Simulation summary

| compound | space group | system | method | remark | computed lowest direct band-gap energy E_dir [eV] | experimental value |
|---|---|---|---|---|---|---|
| W2MoS4Te2 | No. 8 | -1% uniaxial deformation along [010] | HSE06+D3(BJ) | - | 1.866 | - |
| SrZrO3 | Pnma | +3% biaxial strain in the (100) plane, other dimensions held | PBE0 | - | 5.809 | - |
| Na2TlAsO4 | No. 121 | constrained to the Na2TlPO4 lattice | BLYP | - | 3.375 | - |
| SrIn2O4 | No. 166 | constrained to the SrBi2O4 lattice | HSE06+D3 | - | 1.801 | unstrained SrIn2O4 (orthorhombic, Pnma): band gap 3.67 eV (powder, diffuse reflectance) |
| Ag6AsPO8 | No. 146 | under biaxial strain of -4.5% in the (10-10) plane, other dimensions fixed | AM05 | - | 0.402 | - |
| Sn2WMoS8 | No. 156 | - | TASK | doubtful: the gap is so narrow that the bands may be crossed or inverted | 1.088 | - |
| XeF4 | No. 87 | external pressure of 2 GPa | r²SCAN+D3(BJ) | - | 3.743 | - |
| GeCN2 | No. 194 | - | HSEsol | - | 1.861 | - |